Simulation summary

compound	space group	case	measured	theory	remark	top zone-centre optical mode [cm⁻¹]
Ba₂TaSnO₆	P4/mmm, #123	+1.5% strain applied along the [110] axis	-	PBEsol	without LO-TO splitting	661
La₂PtS	R3̄m, #166	using the La₂PtSe cell parameters	-	PET-OMat-S (machine-learned potential)	without LO-TO splitting	165
Cu₂CoSiS₄	Pc, #7	-	-	r2SCAN	not the ground state; without LO-TO splitting	502
Zr4NiRu	I422	-	-	MACE-MPA-0 (machine-learned potential)	without LO-TO splitting	200
TiNbZn2	P4/mmm	-	-	PBEsol	without LO-TO splitting	291
In2Ga2BN5	I-4m2	-	-	MACE-MPA-0 (machine-learned potential)	without LO-TO splitting	874
HfO2	P42/nmc	-1.5% biaxial strain in the (110) plane	unstrained HfO2 (P21/c): highest zone-centre phonon = 773 cm⁻¹ (Raman scattering)	r2SCAN	without LO-TO splitting	700
ScRhCuAu	Pmmm, #47	-	-	PBEsol	without LO-TO splitting	244
Si-III	-	under biaxial strain of +1% in the (110) plane	unstrained Si (diamond cubic, Fd-3m): highest zone-centre phonon = 520 cm⁻¹ (single crystal, micro-Raman)	r2SCAN	doubtful: differences from other cells or methods may come from unequal k-meshes, smearings or other settings; without LO-TO splitting	451
Ba₂ZnWO₆	Fm3̄m, #225	+3.6% (110) biaxial strain, out-of-plane dimension fixed	unstrained Ba2ZnWO6 (Fm-3m): highest zone-centre phonon = 822 cm⁻¹ (powder, Raman)	PET-OMAD-S (machine-learned potential)	without LO-TO splitting	748
HfNiGa	I4mm	-	-	HSE06	without LO-TO splitting	203
ordered NiGe₀.₅Si₀.₅	Pmc2₁, #26	-	-	PBEsol	without LO-TO splitting	382
MgSc₂C	R3̄m, #166	using the MgSc₂O cell parameters	-	PBEsol	without LO-TO splitting	524
Rb2PdF3Cl	Amm2	+6.75% shear strain between [001] and [010]	-	PBEsol	without LO-TO splitting	511
Sc₂GeS₄	R3̄m, #166	-	-	rVV10	without LO-TO splitting	347
ScRhPt₂	P4/mmm, #123	-1% strain applied along the [100] axis	-	PBEsol	without LO-TO splitting	247